Computed values

[r2SCAN meta-GGA] rhombohedral Ta3Y2S6 (space group R32): electronic DOS in a window of about ±0.4 eV centered on the Fermi energy = 0.587 states/eV per atom
[DFT (PBEsol)] α-IrSn4: electronic DOS in a window of about ±0.4 eV centered on the Fermi energy = 0.286 states/eV per atom, GH = 43.57 GPa, E_VRH = 112.8 GPa, C11 = 139.7 GPa, C12 = 64.87 GPa, C13 = 61.69 GPa
[HSE06 hybrid DFT] orthorhombic Zr4C2NO (space group Imma): electronic DOS in a window of about ±0.4 eV centered on the Fermi energy = 0.226 states/eV per atom
[r2SCAN meta-GGA] tetragonal Sr2RuMnO6 (space group P4/mbm) (remark: doubtful): electronic DOS in a window of about ±0.4 eV centered on the Fermi energy = 0.207 states/eV per atom, spin polarisation near the Fermi level = -28.35 %
[DFT (PBEsol)] Ruddlesden–Popper Sr3V2O7, at 3 GPa: electronic DOS in a window of about ±0.4 eV centered on the Fermi energy = 0.292 states/eV per atom, maximum atom-resolved spin moment = 0.019 μ_B
[r²SCAN+SOC] tetragonal molybdenum mononitride (space group I4/mmm), on the lattice of CrN: electronic DOS in a window of about ±0.4 eV centered on the Fermi energy = 0.628 states/eV per atom
[HISS] rhombohedral Zr3TaNb8 (space group R3m): electronic DOS in a window of about ±0.4 eV centered on the Fermi energy = 1.348 states/eV per atom
[DFT (PBEsol)] triclinic Zr2CrWTa4C8 (space group P-1), +3% biaxial strain in the (001) plane, other dimensions held: electronic DOS in a window of about ±0.4 eV centered on the Fermi energy = 0.367 states/eV per atom, spin polarisation near the Fermi level = 3.87 %, maximum atom-resolved spin moment = 2.017 μ_B, strain energy Es = 42.67 meV atom⁻¹, ⟨σ∥⟩ (tension positive) = 19.20 GPa
[HSE06 hybrid DFT] monoclinic TaMo6Cr (space group Cm): electronic DOS in a window of about ±0.4 eV centered on the Fermi energy = 0.406 states/eV per atom
[TM] rhombohedral Pd3Ni3Ag2AuGa6 (space group R3): electronic DOS in a window of about ±0.4 eV centered on the Fermi energy = 0.480 states/eV per atom
[DFT-LDA] monoclinic Ti6NbAl5 (space group P2/m): electronic DOS in a window of about ±0.4 eV centered on the Fermi energy = 0.857 states/eV per atom
[PBEsol+SOC] cubic FeGa (space group Pm-3m): electronic DOS in a window of about ±0.4 eV centered on the Fermi energy = 1.122 states/eV per atom, maximum atom-resolved spin moment = 0.738 μ_B, maximum absolute site-resolved orbital moment m_orb = 0.040 μ_B
[HSE06 hybrid DFT] trigonal GeSi10C5 (space group P3m1), at 8 GPa: electronic DOS in a window of about ±0.4 eV centered on the Fermi energy = 0.184 states/eV per atom
[HSE06 hybrid DFT] Ta4MoRuC2N4 (space group Cm), +1% biaxial strain in the (001) plane: electronic DOS in a window of about ±0.4 eV centered on the Fermi energy = 0.260 states/eV per atom
[optPBE-vdW] LiAgCu4Ga2S8 (space group Amm2): electronic DOS in a window of about ±0.4 eV centered on the Fermi energy = 0.686 states/eV per atom
[rev-vdW-DF2] monoclinic VAu4 (space group C2/m): electronic DOS in a window of about ±0.4 eV centered on the Fermi energy = 0.766 states/eV per atom, maximum atom-resolved spin moment = 2.034 μ_B [experiment: VAu4 (I4/m): ordered moment = 1 μB (for V, pulsed-field magnetization)]
[optB88-vdW] orthorhombic CaPdAgSn2 (space group F222), F222 order: electronic DOS in a window of about ±0.4 eV centered on the Fermi energy = 0.454 states/eV per atom
[r2SCAN meta-GGA] rhombohedral Ca4Co3Ir3Pb2 (space group R-3m), +1% biaxial strain in the (0001) plane: electronic DOS in a window of about ±0.4 eV centered on the Fermi energy = 0.698 states/eV per atom, spin polarisation near the Fermi level = -22.49 %, maximum atom-resolved spin moment = 1.848 μ_B, strain energy Es = 2.082 meV atom⁻¹, ⟨σ∥⟩ (tension positive) = 1.738 GPa
[LDA (VWN)] cubic titanium(IV) telluride (space group Pa-3): electronic DOS in a window of about ±0.4 eV centered on the Fermi energy = 1.524 states/eV per atom, spin polarisation near the Fermi level = 30.99 %
[DFT (PBEsol)] orthorhombic Sc2Pt2Ge3 (space group Cmcm): electronic DOS in a window of about ±0.4 eV centered on the Fermi energy = 0.399 states/eV per atom
[AM05] Nb2V2Pt (space group Pm), Pm order with 55% unlike pairs: electronic DOS in a window of about ±0.4 eV centered on the Fermi energy = 1.162 states/eV per atom
[TM] tetragonal CoPd4 (space group I4/m), no spin: electronic DOS in a window of about ±0.4 eV centered on the Fermi energy = 1.955 states/eV per atom
[rVV10] triclinic Sc2Mo2BC2 (space group P1): electronic DOS in a window of about ±0.4 eV centered on the Fermi energy = 0.488 states/eV per atom
[SCAN] trigonal Ca3Ag2Sn2As4 (space group P-3m1): electronic DOS in a window of about ±0.4 eV centered on the Fermi energy = 0.141 states/eV per atom
[HISS] rhombohedral Ni5Sn (space group R32), spins ferromagnetic: electronic DOS in a window of about ±0.4 eV centered on the Fermi energy = 0.302 states/eV per atom, spin polarisation near the Fermi level = -12.96 %, maximum atom-resolved spin moment = 0.983 μ_B
[rev-vdW-DF2] TaSe2 (space group P-6m2), +1.8% shear strain between [1-100] and [0001]: electronic DOS in a window of about ±0.4 eV centered on the Fermi energy = 0.679 states/eV per atom, strain energy Es = 0.276 meV atom⁻¹, σ_shear = 0.229 GPa
[r2SCAN meta-GGA] orthorhombic Co5Al6 (space group Immm): electronic DOS in a window of about ±0.4 eV centered on the Fermi energy = 0.396 states/eV per atom
[HSE12s] cubic CrZn12 (space group Im-3) (remark: not the ground state): electronic DOS in a window of about ±0.4 eV centered on the Fermi energy = 0.287 states/eV per atom, spin polarisation near the Fermi level = 2.77 %, maximum atom-resolved spin moment = 3.933 μ_B
[r2SCAN meta-GGA] trigonal Ta10Si6C (space group P-31m): electronic DOS in a window of about ±0.4 eV centered on the Fermi energy = 0.398 states/eV per atom
[HSE06 hybrid DFT] hexagonal Ti3ZrBi2P2 (space group P-6m2), at 10 GPa: electronic DOS in a window of about ±0.4 eV centered on the Fermi energy = 0.332 states/eV per atom
[DFT-LDA] trigonal Mo2Re2S7Se (space group P3m1), at 2 GPa: electronic DOS in a window of about ±0.4 eV centered on the Fermi energy = 0.496 states/eV per atom
[HSE06 hybrid DFT] tetragonal LaAsSb (space group P4/nmm): electronic DOS in a window of about ±0.4 eV centered on the Fermi energy = 0.579 states/eV per atom